Formula & Space group & Case & Functional & Remark & Result & experimental value \\
\hline
Sn4Ge4SeSTe6 & P-1, triclinic & +1.2% equibiaxial strain in (001) & PBEsol & - & computed band gap 0.00 eV & - \\
Fe$_{4}$Sb$_{5}$O$_{13}$ & P$\bar{1}$, no. 2 & - & r²SCAN & not the ground state & volume 14.6 Å³/atom & - \\
Cs$_{2}$UO$_{2}$Cl$_{4}$ & C2/m, no. 12 & ε$_{biax}$ = +4.5% in the (010) plane & PET-OMat-S+D3(BJ) (machine-learned potential) & - & energy relative to the unstrained cell 8.963 meV/atom; mean in-plane stress, positive in tension 1.021 GPa & - \\
HgGeSe & Pmn2$_{1}$, no. 31 & ε$_{biax}$ = +2.4% in the (001) plane & PBEsol & - & mean in-plane stress, positive in tension 1.414 GPa & - \\
FeCo$_{3}$Au$_{3}$ & R3m, no. 160 & - & MACE-MPA-0 (machine-learned potential) & - & formation energy 0.28 eV/atom & - \\
Ca$_{2}$VO$_{4}$ & I$\bar{4}$2d, no. 122 & FM state & SCAN+rVV10 & - & volume 14.8 Å³/atom & - \\
CaAg$_{2}$Se$_{4}$ & I4$_{1}$/a, no. 88 & - & PBEsol & - & volume 23.9 Å³/atom & - \\
Pd2Zn3 & P-3m1 & - & TM & doubtful: the cell isn't fully relaxed & density of states within about 0.2 eV of the Fermi level 0.380 states/eV per atom & - \\
Co$_{3}$Pt$_{4}$Cu$_{5}$ & P3m1, no. 156 & - & HISS & - & density of states within about 0.4 eV of the Fermi level 0.348 states/eV per atom; spin polarisation near the Fermi level -9.92 %; largest spin moment on one atom 1.833 μB & - \\
Co$_{2}$Pt$_{2}$Ni$_{3}$Al$_{7}$ & P4/mmm, no. 123 & ε$_{biax}$ = +2% in the (001) plane & PBEsol & - & density of states within about 0.4 eV of the Fermi level 0.465 states/eV per atom; spin polarisation near the Fermi level 4.69 %; largest spin moment on one atom 0.385 μB; mean in-plane stress, positive in tension 1.483 GPa & - \\
IrCoAl$_{2}$ & P4/mmm, no. 123 & ε$_{biax}$ = +1% in the (001) plane & LDA & - & density of states within about 0.2 eV of the Fermi level 0.395 states/eV per atom; mean Fermi velocity 3.242 10⁵ m/s; largest spin moment on one atom 0.000 μB & - \\
2H-YCuO2 & P63/mmc & +2.4% biaxial strain in the (10-10) plane, other dimensions held & HSE06 & - & computed band gap 3.91 eV & unstrained YCuO2 (phase not stated): optical gap 3.5 eV \\
triclinic Mg$_{2}$V$_{2}$O$_{7}$ & - & [010] axis strained uniaxially by +0.5% & r²SCAN+rVV10 & - & volume 11.9 Å³/atom & unstrained Mg2V2O7 (P-1): volume 12.13 Å³/atom (diffraction) \\
α-MoO3 & Pnma & - & r²SCAN+rVV10 & - & computed band gap 2.05 eV & band gap 3.0 eV (orthorhombic layered) \\
HNiO$_{2}$ & Pmn2$_{1}$, no. 31 & - & rev-vdW-DF2 & - & reflectance at 589 nm 36.95 %; refractive index at 589 nm 2.479; extinction coefficient at 589 nm 1.903; refractive index at 193 nm 0.838; extinction coefficient at 193 nm 1.049 & - \\
tetragonal BaTiO$_{3}$ & - & applied [100]–[001] shear of +3.6% & PBEsol & - & onset of strong absorption (10 per μm) 2.844 eV; reflectance at 589 nm 22.20 %; refractive index at 589 nm 2.782; extinction coefficient at 589 nm 0.001; refractive index at 193 nm 2.152; extinction coefficient at 193 nm 0.740 & unstrained BaTiO3 (P4mm): refractive index 2.365 (at 546 nm) \\
epsilon-Fe$_{3}$C & - & ε$_{biax}$ = -0.75% in the (0001) plane & PET-OMat-S (machine-learned potential) & - & volume 10.0 Å³/atom & unstrained Fe3C (Pnma): volume 9.66 Å³/atom (4 K, diffraction) \\
RbCN & R3m, no. 160 & constrained to the KCN lattice & HSE06 & - & mean distance to the nearest neighbour 1.734 Å; mean distance from the Rb site to its 8 nearest neighbours 3.132 Å & - \\
Y4ScSb5 & I4/m & - & PBEsol & - & formation energy -1.14 eV/atom & - \\
Cu$_{2}$ZnVS$_{4}$ & I$\bar{4}$, no. 82 & constrained to the Cu$_{2}$ZnSnS$_{4}$ lattice & r²SCAN & - & mean distance to the nearest neighbour 2.317 Å; mean distance from the V site to its 4 nearest neighbours 2.289 Å & - \\
Bi$_{3}$SbO$_{2}$S$_{4}$ & Cm, no. 8 & at a pressure of 4.5 GPa & LDA & - & hole mass (harmonic mean over directions) 0.819 m_e & - \\
Fe$_{5}$CoGa$_{2}$ & Pbam, no. 55 & [100] axis strained uniaxially by -1% & PBEsol+DMFT & - & largest lasting moment of a d shell in the paramagnet 1.842 μB; largest instantaneous moment of a d shell 2.337 μB & - \\
ZrSi$_{4}$C$_{5}$ & R3m, no. 160 & - & r²SCAN & - & electron effective mass 0.34 m_e & - \\
LiZnBN$_{2}$ & I$\bar{4}$m2, no. 119 & - & PET-OMAD-S (machine-learned potential) & - & formation energy -0.65 eV/atom & - \\